DFT results

- Cd₃HgSe₂Te₂ in Cmm2, no. 35: PET-OMat-S (machine-learned potential) G_Hill 13.74 GPa, E_Hill 36.82 GPa, Voigt-Reuss-Hill Poisson ratio ν_VRH 0.340, longitudinal sound velocity v_l (polycrystalline) 3.088 km/s, speed of sound (shear waves, polycrystal) 1.521 km/s, Debye temperature from elastic wave velocities 158.2 K
- As₂SiSr in I-42d, no. 122: TM theoretical minimum direct energy gap 0.769 eV
- Fe₂GaV in Fm-3m, no. 225, (001) in-plane biaxial strain of -2.25%: PET-MAD-S 1.6 (machine-learned potential) (remark: without LO-TO splitting) highest optical phonon frequency at Γ 329 cm^-1
- Pb₂Se₄SnZn in P2/m, no. 10: PBEsol (remark: without LO-TO splitting) highest optical phonon frequency at Γ 157 cm^-1
- InO in I4/mmm, no. 139: r2SCAN (remark: without LO-TO splitting) highest optical phonon frequency at Γ 527 cm^-1
- Ag₂BeSe₄Ti in I-4, no. 82, P = 2 GPa: r2SCAN dilatation ΔV/V -3.024 %
- Sn3Mg3Se5Te in P3m1: LDA effective mass of electrons 0.60 m0
- Ag₂In₂SbSn in P-4m2, no. 115: HISS theoretical bandgap 0.0 eV
- Br₂HfS₂ in P-1, no. 2: rVV10 hole effective mass m_h* harmonically averaged over directions 1.495 m0, G_Hill 13.62 GPa, E_Hill 34.56 GPa, Voigt-Reuss-Hill Poisson ratio ν_VRH 0.269
- Au₂BrI in P-42₁m, no. 113, P = 2 GPa: r²SCAN+D3(BJ) mean atomic volume 28 Å^3/atom
- MgZn7Si4 in P-43m: BEEF-vdW bulk modulus 65 GPa
- Cd4SeTe3 in Pm: PET-OMat-S (machine-learned potential) E_form -0.5 eV/atom
- hcp Zn in P63/mmc: N12 mean atomic volume 14 Å^3/atom; vs measured: volume = 15.21 Å³/atom (diffraction)
- GeN₄SnZn₂ in Pc, no. 7: PBEsol longitudinal sound velocity v_l (polycrystalline) 6.497 km/s, speed of sound (shear waves, polycrystal) 3.545 km/s, Debye temperature from elastic wave velocities 509.7 K
- As₂CaCdRb₂ in P-4m2, no. 115: PBEsol bulk modulus 26 GPa
- β-V2O5 in P21/m, +1.2% uniaxial strain along [100]: r²SCAN+D3(BJ) longest O bond length in the first coordination shell 1.868 Å, average lateral strain -0.229 %
- Mo₃NbTi in R3m, no. 160: r2SCAN ρ(300 K) 12 uOhm cm
- As₂Ba₂Cd₂O in I4/mmm, no. 139, at the lattice parameters of Ba₂Mg₂As₂O: PBEsol (remark: without LO-TO splitting) highest optical phonon frequency at Γ 455 cm^-1
- beta-cristobalite O₂Si in I-42d, no. 122, (110)-plane biaxial strain: +4.5%, cell clamped out of plane: GW (G₀W₀@PBE) theoretical minimum direct energy gap 8.485 eV; vs measured: unstrained O2Si (P42/mnm): optical gap = 8.75 eV (single crystal, 290 K, optical absorption threshold)
- Rb3CuI2 in Immm, +1% biaxial strain in the (001) plane: PBEsol lowest q = 0 optical phonon frequency ν_opt (minus sign if imaginary) 34.12 cm^-1
- F₆FrOs in R-3m, no. 166, (10-10) in-plane biaxial strain of +2%: PBEsol (remark: without LO-TO splitting) highest optical phonon frequency at Γ 662 cm^-1
- SrCO3 in Ama2: mBJ theoretical minimum direct energy gap 7.127 eV
- MgRhTi₂ in P4mm, no. 99, P = 6 GPa: PBEsol mean density of states in a window of roughly ±0.2 eV centred on E_F 0.446 states/eV per atom, average Fermi velocity 3.654 10⁵ m/s
- K2CdO2 in I4/mmm: r2SCAN (remark: without LO-TO splitting) highest optical phonon frequency at Γ 634 cm^-1
- SSiY₂ in R-3m, no. 166: PBEsol lowest q = 0 optical phonon frequency ν_opt (minus sign if imaginary) 137.3 cm^-1
- KGeSb in R3m: SG4 E_form -0.2 eV/atom
- orthorhombic GeSe, uniaxial [010] strain of -1%: rVV10 strain-induced change in total energy 0.342 meV per atom, longitudinal stress in uniaxial tension (+) or compression (−) -0.433 GPa
- AsB₂Bi₃In₂ in C2, no. 5: r2SCAN lowest q = 0 optical phonon frequency ν_opt (minus sign if imaginary) 41.42 cm^-1
- VNb in Fd-3m: AM05 lowest q = 0 optical phonon frequency ν_opt (minus sign if imaginary) 187.3 cm^-1
- Au₂Ni₃Y in P6/mmm, no. 191, at the lattice parameters of YNi₃Cu₂: HSE06 (remark: doubtful) lowest q = 0 optical phonon frequency ν_opt (minus sign if imaginary) 16.47 cm^-1
- Au₃Ga₄Pt in P4/mmm, no. 123: HISS+SOC mean density of states in a window of roughly ±0.2 eV centred on E_F 0.221 states/eV per atom
- CGaSc₃ in P6₃/mmc, no. 194, at the lattice parameters of Sc₃GaO: SOGGA (remark: doubtful) mean density of states in a window of roughly ±0.2 eV centred on E_F 0.391 states/eV per atom